tricalcium tungstate (Ca3WO6) (C2/m), +3% [100] uniaxial strain
functional: DFT-r2SCAN
volume: 13 Å³/atom
observed: unstrained Ca3WO6 (P21/c): volume = 12.91 Å³/atom (diffraction)

Hf3S2Se2Te2 (P3m1), -2.25% equibiaxial strain in (0001)
functional: rVV10
volume: 26 Å³/atom

AlPd2La (R-3m)
functional: DFT-HSE06
formation energy: -1.0 eV/atom

VSc3O6 (R3)
functional: DFT-r2SCAN
largest spin moment on one atom: 1.609 μB
energy of mixing from V2O3 and Sc2O3 in the R-3c structure: 44.30 meV/atom

MnCoNi10 (C2/m)
functional: DFT-r2SCAN
lowest optical phonon at the zone centre (negative if imaginary): 143.4 cm⁻¹

SnGe5 (P3m1)
functional: DFT-r2SCAN
remark: without LO-TO splitting
highest zone-center phonon frequency: 282 cm-1

SnGaMn (I4mm)
functional: DFT-PBEsol
volume: 16 Å³/atom

Al2VZr (P4/mmm), keeping the TiVAl2 lattice
functional: DFT-HSE06
density of states within about 0.2 eV of the Fermi level: 0.461 states/eV per atom
mean Fermi velocity: 4.690 10⁵ m/s

GaCu2BS4 (I-4)
functional: DFT-r2SCAN
volume: 16 Å³/atom

InZn2Mg4 (R-3m)
functional: DFT-r2SCAN
density of states within about 0.2 eV of the Fermi level: 0.360 states/eV per atom

Ta2W3Mo4 (P-3m1)
functional: DFT-PBEsol
phonon-limited resistivity at 300 K: 6 μΩ cm

Mo3S3SeTe2 (Cm)
functional: HSE06+D3(BJ)
mean electron effective mass: 0.73 m_e

CdMg2O3 (Pmmm), keeping the Mg2ZnO3 lattice
functional: DFT-HSE06
theoretical band gap: 3.2 eV

Mg2Y3Lu (P4/mmm)
functional: DFT-PBEsol
volume: 28 Å³/atom

Ag3Sb (Pmmn)
functional: DFT-HSE06
theoretical band gap: 0.0 eV
observed: Ag3Sb (phase not stated): band gap = 0 eV (metallic, no gap)

B4N3P (Cm)
functional: DFT-r2SCAN
hole mass (harmonic mean over directions): 0.309 m_e

Sn7C (P-43m)
functional: optB88-vdW
density of states within about 0.2 eV of the Fermi level: 0.392 states/eV per atom

Pt3SnTiSe10 (P3m1), under 1.5 GPa pressure
functional: r2SCAN+D3(BJ)
remark: without LO-TO splitting
highest zone-center phonon frequency: 287 cm-1

ZnHOF (R3m), input geometry with Cm symmetry
functional: r2SCAN+D3(BJ)-ATM
lowest optical phonon at the zone centre (negative if imaginary): 165.0 cm⁻¹
mean electronic relative permittivity: 2.582
long-wavelength refractive index (mean over directions): 1.607
birefringence (extraordinary less ordinary index): -0.064

RbIF2 (P63/mmc)
functional: DFT-r2SCAN
formation energy: -2.0 eV/atom

W2IrRh (Pmm2)
functional: DFT-r2SCAN
volume: 15 Å³/atom

Sn2HfS5Se (Cm)
functional: rVV10
remark: doubtful: the gap is so narrow that the bands may be inverted
hole mass (harmonic mean over directions): 0.479 m_e

SnAgAu (P4/nmm)
functional: DFT-PBEsol
formation energy: -0.1 eV/atom

PtCdMgO4 (Imma)
functional: DFT-PBEsol
mean electron effective mass: 0.46 m_e

Ga3In2PAs4 (R3m)
functional: PET-MAD-S 1.6 (machine-learned potential)
volume: 25 Å³/atom

Cs2Ca2AsSb (P4mm)
functional: PBEsol+D3(BJ)
volume: 36 Å³/atom

Ga2Mg6Ca3Sr (R3m)
functional: SCAN
remark: doubtful: it includes the strain energy of another functional's geometry
formation energy: -0.2 eV/atom

MgZnGaAl2 (I4mm)
functional: PBEsol+D3
volume: 18 Å³/atom

Co2AlGe2 (P-3m1)
functional: DFT-HSE06
volume: 13 Å³/atom

Ga5PAs4 (I-4m2)
functional: DFT-r2SCAN
remark: without LO-TO splitting
highest zone-center phonon frequency: 357 cm-1

AcSCl (F-43m), (111)-plane biaxial strain: +1%, cell clamped out of plane
functional: DFT-HSE06
theoretical band gap: 4.7 eV

Ca3NbO4 (P2/c), on the lattice of Ca3VO4
functional: DFT-PBEsol
remark: doubtful: a missing or small moment may come from starting with too little spin, or none
theoretical band gap: 0.0 eV